Calculated properties

| Formula | Space group | Case | experiment | Functional | Remark | V/N [Å³/atom] |
|---|---|---|---|---|---|---|
| Sn4SiGe5 | Imm2 | +1.5% uniaxial strain along [010] | - | r2SCAN | - | 27.5 |
| Ba3Ti2SnO9 | P4/mmm | at 8 GPa | - | MACE-MPA-0 (machine-learned potential) | - | 13.0 |
| cubic dimagnesium silicide | - | - | volume = 21.34 Å³/atom (diffraction) | LDA | - | 20.4 |
| Tl2SbBi | P-4m2 | - | - | rev-vdW-DF2 | - | 41.2 |
| Li3SbO4 (lithium orthoantimonate) | Pmn2_1 | external pressure of 3 GPa | Li3SbO4 (P2/c) at ambient pressure: volume = 9.49 Å³/atom (293 K, diffraction) | PET-OMat-S+D3(BJ) (machine-learned potential) | - | 10.8 |
| Ca2CoSn2O7 | P-42_1m | - | - | PBE+U | - | 16.3 |
| cotunnite-type calcium difluoride | - | - | CaF2 (Fm-3m): volume = 13.59 Å³/atom (298 K, diffraction) | MACE-MPA-0 (machine-learned potential) | - | 13.0 |
| TiTaCo6 | P4/mmm | - | - | MACE-MPA-0 (machine-learned potential) | - | 11.9 |
| HfRuN2 | P-6m2 | - | - | PBE | - | 11.0 |
| InCrV2O8 | C2/m | - | - | PBEsol | - | 12.4 |
| MoSi3C4 | Cm | [001] axis strained uniaxially by -1% | - | PBE | - | 11.1 |
| dhcp palladium | P6_3/mmc | - | Pd (Fm-3m): volume = 14.75 Å³/atom (diffraction) | PET-OMAD-S (machine-learned potential) | - | 14.6 |
| TiO2 (titania) | P4_2/nmc | - | TiO2 (P42/mnm): volume = 10.39 Å³/atom (diffraction) | vdW-DF-cx | - | 9.7 |
| ordered Hf0.5Ti0.5I4 | P2 | - | - | PET-OMat-S+D3(BJ) (machine-learned potential) | - | 38.2 |
| ordered Sn0.5Ge0.5N | Ima2 | +1% equibiaxial strain in (001) | - | PBEsol | - | 14.0 |
| WS2 (tungsten disulphide) | P6_3/mmc | +0.5% equibiaxial strain in (0001) | unstrained WS2 (P63/mmc): volume = 17.68 Å³/atom (diffraction) | PBE+D3(BJ) | - | 17.6 |
| TaTi4C5 | R-3m | +0.75% equibiaxial strain in (0001) | - | PET-MAD-S 1.6 (machine-learned potential) | - | 10.5 |
| gamma-CuBr | F-43m | - | volume = 23.03 Å³/atom (diffraction) | r2SCAN | - | 22.6 |
| Nb5MoC3B3 | P3m1 | - | - | PET-MAD-S 1.6 (machine-learned potential) | - | 11.6 |
| CdZnGa4O8 | F-43m | - | - | PET-OMAD-S (machine-learned potential) | - | 11.0 |
| ordered Mg0.125Zn0.875O | R3m | -1% equibiaxial strain in (10-10) | - | PBE | - | 12.2 |
| BiTe | Fm-3m | - | volume = 33.85 Å³/atom (diffraction) | revTPSS | - | 33.2 |
| Hg2Zn5S6Te | R3m | -2% equibiaxial strain in (0001) | - | r²SCAN+D3(BJ) | - | 21.6 |
| VSe2 | P-3m1 | - | - | LDA | not the ground state | 18.4 |